With rVV10, we obtain for the fluorite-type cobalt disilicide (111) surface (space group Fm3̄m, cubic) (15.5 Å thick layer) a density of states N(E) averaged over approximately EF ± 0.2 eV of 0.482 states/eV per atom. With GGA-PBE, we obtain for the W₃GeSi₅ (100) surface (space group Fmm2, orthorhombic) (6.8 Å thick layer) a density of states N(E) averaged over approximately EF ± 0.2 eV of 0.709 states/eV per atom. Calculations on iron nickel silicide (Fe₃NiSi₂) (space group Amm2, orthorhombic) with GGA-PBEsol yield a density of states N(E) averaged over approximately EF ± 0.2 eV of 0.804 states/eV per atom, a spin polarization P close to the Fermi level of -28.95 % and a maximum atom-resolved spin moment of 1.796 μB. Calculations on the Li-Cd compound LiCd (space group Fd3̄m, cubic) with DFT-LDA yield a density of states N(E) averaged over approximately EF ± 0.2 eV of 0.311 states/eV per atom and an average Fermi velocity of 10.62 10⁵ m/s. Calculations on a (110) slab of Rh-Pt compound RhPt (space group P4/mmm, tetragonal) (3.8 Å thick layer) with GGA-PBE yield a density of states N(E) averaged over approximately EF ± 0.2 eV of 1.768 states/eV per atom. With GGA-PBE, we obtain for a (100) slab of tungsten molybdenum silicide (W₂MoSi₆) (space group C2/m, monoclinic) (5.9 Å thick layer) a density of states N(E) averaged over approximately EF ± 0.2 eV of 0.466 states/eV per atom. With GGA-PBEsol, we obtain for the fluorite-type AuGa₂ (111) surface (3.5 Å thick layer) a density of states N(E) averaged over approximately EF ± 0.2 eV of 0.374 states/eV per atom. With rev-vdW-DF2, we obtain for the (001) surface of MnP-type PdGe (space group Pnma) (12.7 Å film) a density of states N(E) averaged over approximately EF ± 0.2 eV of 0.488 states/eV per atom. Calculations on the (010) surface of PdNiSi2 (space group P21/m) (10.1 Å film) with r²SCAN yield a density of states N(E) averaged over approximately EF ± 0.2 eV of 0.338 states/eV per atom. Calculations on the (001) surface of CoFe (space group P2/c) (5.7 Å film) with GGA-PBEsol yield a density of states N(E) averaged over approximately EF ± 0.2 eV of 1.084 states/eV per atom, a spin polarization P close to the Fermi level of -66.51 % and a maximum atom-resolved spin moment of 2.763 μB. Calculations on the TaGeC₂ (101̄0) surface (space group P6₃mc, hexagonal) (14.1 Å thick layer) with GGA-PBE yield a density of states N(E) averaged over approximately EF ± 0.2 eV of 0.232 states/eV per atom. Calculations on the alpha-moly disilicide (001) surface (space group I4/mmm, tetragonal) (3.9 Å thick layer) with DFT-LDA yield a density of states N(E) averaged over approximately EF ± 0.2 eV of 1.230 states/eV per atom. Calculations on a thin film exposing the (100) face of SnSb (tin antimonide) (~9 Å thick) with GGA-PBE yield a density of states N(E) averaged over approximately EF ± 0.2 eV of 0.437 states/eV per atom. With optB88-vdW, we obtain for the ordered NbAs₀.₅P₀.₅ (100) surface (space group Imm2, orthorhombic) (6.7 Å thick layer) a density of states N(E) averaged over approximately EF ± 0.2 eV of 0.663 states/eV per atom. In the lab, FePt (P4/mmm) shows an ordered moment of 2.8 μB (for Fe). Calculations on FePt (iron platinum) (space group R3̄m, rhombohedral) with revPBE yield a density of states N(E) averaged over approximately EF ± 0.2 eV of 0.737 states/eV per atom, an average Fermi velocity of 4.581 10⁵ m/s, a spin polarization P close to the Fermi level of -49.45 % and a maximum atom-resolved spin moment of 2.894 μB. With GGA-PBE, we obtain for the ordered TiGa₀.₅Al₀.₅ (110) surface (space group Pmmm, orthorhombic) (9.3 Å thick layer) a density of states N(E) averaged over approximately EF ± 0.2 eV of 1.134 states/eV per atom.